Simulation summary

compound  symmetry  system  measured  functional  volume [Å³/atom]
YGa3  Pm-3m  -  -  PET-OMAD-S (machine-learned potential)  18.6
Na2Li2ZrO4  C2/m  -  -  DFT (r2SCAN)  12.0
Cu2ZnSiO4  #82  -  -  hybrid DFT (HSE06)  11.3
Li3TeH  #221  -  -  r2SCAN-L  14.2
NbWS2Te2  P3m1  -  -  rev-vdW-DF2  23.0
YHfIr2Al  #119  -  -  HSEsol  19.2
Ga2SiGeTe2  #8  -  -  vdW-DF  30.9
Nb2W5  #166  (0001) in-plane biaxial strain of +0.5%  -  r2SCAN+SOC  16.5
K2NiF4-type Ca2SiO4  #139  (100) in-plane biaxial strain of +2%  unstrained Ca2SiO4 (P21/c): volume 12.32 Å³/atom (diffraction)  hybrid DFT (HSE06)  10.8
PtAlSn  F-43m  -  -  DFT (r2SCAN)  19.5
GaAl2As2Sb  #156  -  -  DFT (LDA)  24.2
CaZrP2  #166  -  -  DFT (r2SCAN)  21.3
In4NAs3  #156  external pressure of 3 GPa  -  DFT (r2SCAN)  24.0
RuSi  Pnma  -  -  MACE-MPA-0 (machine-learned potential)  13.8
BaCaSnF8  #8  -  -  DFT (PBEsol)  15.9
Mo2WSe6  Cm  at 0.5 GPa  -  r2SCAN+D3(BJ)  20.3
MgZnO2  R-3m  -  -  vdW-DF2  10.3
TaZr3  #25  -  -  SOGGA  20.9
HfMoN2  #174  -  -  r2SCAN-L  11.6
Pd2B  #58  (100) in-plane biaxial strain of -2.4%  unstrained Pd2B (Pnnm): volume 12.47 Å³/atom (diffraction)  hybrid DFT (HSE06)  12.4
BaAlSnH  #156  -  -  PET-OMat-S+D3(BJ) (machine-learned potential)  23.7
MgCd2Cl6  C2/m  -  -  rVV10  24.4
Cd3Hg3Se5Te  #156  (10-10) in-plane biaxial strain of -1%  -  DFT (LDA)  28.5
GaAl5P6  #115  -  -  DFT (r2SCAN)  20.4